Crystal & Space group & Case & Functional & Remark & Result & experimental value \\
\hline
SbGaAl2N4 & P-42m & - & PET-OMAD-S (machine-learned potential) & without LO-TO splitting & highest optical phonon frequency at Γ 576 cm^-1 & - \\
ZrTaNbN$_3$ & C2/m & - & PET-MAD-S 1.6 (machine-learned potential) & - & compression modulus 238 GPa & - \\
ordered Sn$_{0.5}$Ge$_{0.5}$Sb$_2$Te$_4$ & R-3m & - & r2SCAN & doubtful: it includes the strain energy of another functional's geometry & formation enthalpy -0.12 eV/atom & - \\
geikielite (magnesium titanate) & R-3 & - & LDA & - & min. optical phonon freq. at Γ (imag. as negative) 231.9 cm^-1; orientationally averaged electronic relative permittivity ε$_r$,∞ 4.764; orientationally averaged refractive index in the long-wavelength limit 2.183; n$_e$ − n$_o$ -0.302 & refractive index 2.19 (geikielite (hexagonal), mean index) \\
TaVC & P3m1 & - & r2SCAN & - & volume 12.4 Å³/atom & - \\
Sr$_3$LuFeO$_6$ & R-3c & - & PBE+U & - & largest local spin magnetic moment μ$_{spin}$ 4.230 Bohr magnetons & - \\
La$_2$MnAlO$_6$ & P4/mmm & - & PW91 & doubtful & net magnetic moment μ 0.35 μB per atom & - \\
Au$_9$InSn$_2$ & P2 & under biaxial strain of +3.6% in the (001) plane & WC & - & DOS within ~0.4 eV of E$_F$ 0.333 states/eV per atom & - \\
ordered Ba$_{0.5}$Sr$_{0.5}$RuO$_3$ & P4/mmm & - & MACE-MPA-0 (machine-learned potential) & - & Hill-averaged shear modulus G$_H$ 58.91 GPa; Young's modulus E in the Hill approximation 157.9 GPa; elastic stiffness coefficient c$_{11}$ 225.9 GPa; elastic stiffness coefficient c$_{12}$ 135.0 GPa; elastic stiffness coefficient c$_{13}$ 131.8 GPa; elastic stiffness coefficient c$_{33}$ 232.3 GPa & - \\
InGaAl3P5 & Imm2 & - & r2SCAN & - & calculated lowest direct band-gap energy E$_{dir}$ 1.751 eV & - \\
BaCa3Al2Nb2O12 & I4mm & - & SevenNet-l3i5 (machine-learned potential) & - & formation enthalpy -2.85 eV/atom & - \\
ordered GeS$_{0.25}$Se$_{0.75}$ & P2$_1$ & under uniaxial strain of +1.2% in the [010] direction & HSE06@PBE & - & calculated E$_g$ 1.33 eV & GeS0.25Se0.75 (alloy, Pnma): band gap 1.27 eV (nanostructure, diffuse reflectance) \\